Q: What does PBE+D4 give for In3Lu (Pm-3m) (remark: doubtful)?
A: The density of states within about 0.2 eV of the Fermi level is 0.411 states/eV per atom.

Q: What does PBE give for CoRh (R-3m) (under an applied pressure of 1.5 GPa)?
A: The density of states within about 0.2 eV of the Fermi level is 1.490 states/eV per atom, the mean Fermi velocity is 3.622 10⁵ m/s, the spin polarisation near the Fermi level is -19.60 % and the largest spin moment on one atom is 1.796 μB.

Task: estimate the HSE03 result for SnSi5 (P31m).
Answer: theoretical smallest direct gap 0.879 eV

Experiment gives CrN (Fm-3m) a volume of 8.92 Å³/atom (diffraction).
Task: estimate the PET-OMat-S (machine-learned potential) result for rock-salt CrN (Fm-3m) (remark: not the ground state).
Answer: volume 8.8 Å³ per atom

Task: estimate the PBE result for chalcopyrite MgSiP2 (I-42d).
Answer: electron effective mass 0.36 electron masses

Task: estimate the PBE result for Sr3Zr2O7 (I4/mmm).
Answer: theoretical smallest direct gap 3.414 eV

Task: estimate the PBEsol result for Ga3V3N8 (P-6).
Answer: lattice constant a 8.136 Å, lattice constant c 3.136 Å, density 4.379 g/cm³, mean distance to the nearest neighbour 1.789 Å, shortest distance from N to its first shell of neighbours 1.731 Å and longest distance from N to its first shell of neighbours 1.988 Å

Q: What does PBE+D3 give for Al3P2As (P3m1) (+1.12% shear, axes [11-20] and [1-100])?
A: The hole mass (harmonic mean over directions) is 0.362 m_e.

Task: estimate the r2SCAN result for TiPbO3 (P4mm) (biaxial ε∥ = +1.2%, (001) plane).
Answer: energy relative to the unstrained cell 1.358 meV/atom and mean in-plane stress, positive in tension 1.317 GPa

Task: estimate the LDA result for Cu2RbKO3 (R-3m).
Answer: density of states within about 0.2 eV of the Fermi level 0.497 states/eV per atom

Q: What does LDA give for AlGaNP (P3m1) (remark: without LO-TO splitting)?
A: The highest zone-center phonon is 671 cm⁻¹.

When TiO2 (rutile, P42/mnm) is measured, the static permittivity is 100 (298 K).
Q: What does PBE give for TiO2 (P3221)?
A: The static dielectric constant is 8.5.

Q: What does LDA give for NiAs-type MoN (under uniaxial strain of +2% in the [1-100] direction, other dimensions fixed) (remark: doubtful)?
A: The energy relative to the unstrained cell is 7.065 meV/atom.

In the lab, NbKO3 (orthorhombic perovskite, Amm2) shows a formation enthalpy of -1336 kJ/mol (powder, 298 K, oxide melt solution calorimetry with thermochemical cycle).
Q: What does PBEsol give for cubic NbKO3?
A: The formation energy is -2.61 eV per atom.

Task: estimate the MACE-MPA-0 (machine-learned potential) result for Mn4ScNaAs4 (C2/m).
Answer: formation energy -0.39 eV per atom

In the lab, NbCu3S4 (P-43m) shows a volume of 20.80 Å³/atom (294 K, diffraction).
Task: estimate the PBEsol result for sulvanite-type NbCu3S4.
Answer: volume 19.8 Å³ per atom

Q: What does PBE+U give for hetaerolite (Mn2ZnO4) (+2.4% strain applied along the [001] axis) (remark: not the ground state)?
A: The largest spin moment on one atom is 3.785 μB.

Task: estimate the LDA result for NiPt4Mo2Si5 (Pm) (under uniaxial strain of +2% in the [001] direction, other dimensions fixed).
Answer: density of states within about 0.4 eV of the Fermi level 0.472 states/eV per atom

Q: What does HSE06 give for Ge4SSe3 (Pm) (under an applied pressure of 1 GPa)?
A: The theoretical smallest direct gap is 1.514 eV.

As measured, BiOBr (layered BiOBr, P4/nmm) has a refractive index of 2.2 (nanostructure, at 1550 nm, in the basal plane, spectral ellipsometry).
Task: estimate the PBE+D3(BJ) result for matlockite-type BiOBr (biaxial ε∥ = +2.4%, (001) plane).
Answer: lowest optical phonon at the zone centre (negative if imaginary) 46.45 cm⁻¹, mean electronic relative permittivity 7.061, long-wavelength refractive index (mean over directions) 2.657 and birefringence (extraordinary less ordinary index) -0.356

Q: What does PBEsol give for MoHfNa2O6 (R3) (+0.5% strain applied along the [1-100] axis)?
A: The lattice constant a is 5.522 Å, the lattice constant c is 13.60 Å, the density is 5.793 g/cm³, the mean distance to the nearest neighbour is 2.020 Å, the shortest distance from Na to its first shell of neighbours is 2.397 Å and the longest distance from Na to its first shell of neighbours is 2.416 Å.

Q: What does MACE-MPA-0 (machine-learned potential) give for Sr2TiRuO6 (I4/m) (-0.5% biaxial strain in the (001) plane)?
A: The energy relative to the unstrained cell is 0.453 meV/atom and the mean in-plane stress, positive in tension is -1.179 GPa.

Q: What does HSE06 give for SnAl2MgO6 (P-3m1) ((0001) biaxial strain, ε∥ = -3%, ε⊥ = 0)?
A: The theoretical smallest direct gap is 1.570 eV.

Q: What does PBEsol give for GaIn2P3 (Imm2) (+6.75% shear, axes [010] and [001]) (remark: without LO-TO splitting)?
A: The highest zone-center phonon is 365 cm⁻¹.

Task: estimate the PBEsol result for Sn2GeTe3 (P-3m1).
Answer: volume 29.1 Å³ per atom

Experiment gives AlPO4 (berlinite, α-quartz type, P3121) at ambient pressure a = 4.942, c = 10.97 Å. Experiment gives AlPO4 (trigonal, P3121) at ambient pressure a density of 2.566 g/cm³ (293 K).
Q: What does PBEsol give for alpha-quartz-type AlPO4 (under an applied pressure of 15 GPa)?
A: The lattice constant a is 4.450 Å, the lattice constant c is 10.52 Å, the density is 3.368 g/cm³, the mean distance to the nearest neighbour is 1.570 Å, the shortest distance from Al to its first shell of neighbours is 1.733 Å and the longest distance from Al to its first shell of neighbours is 1.759 Å.

Task: estimate the HSE06@PBE result for BaSrZr2O6 (Amm2) (started as Amm2).
Answer: theoretical band gap 5.07 eV

Q: What does HSE06 give for a 2D sheet of W3S4Se2 (remark: doubtful)?
A: The ionization energy is 6.15 eV.

Q: What does PBE give for Sc2GaBN4 (P3m1)?
A: The theoretical band gap is 2.04 eV.

Task: estimate the MACE-MPA-0 (machine-learned potential) result for Cu2GaAlS4 (I-4).
Answer: formation energy -0.71 eV per atom

Q: What does PET-OMat-S (machine-learned potential) give for ZrTiMoN3 (P3m1)?
A: The lowest optical phonon at the zone centre (negative if imaginary) is 123.4 cm⁻¹.

Q: What does PBEsol give for MgCsF3 (Pm-3m) ((001) biaxial strain, ε∥ = +2.4%, ε⊥ = 0)?
A: The static dielectric constant is 9.0.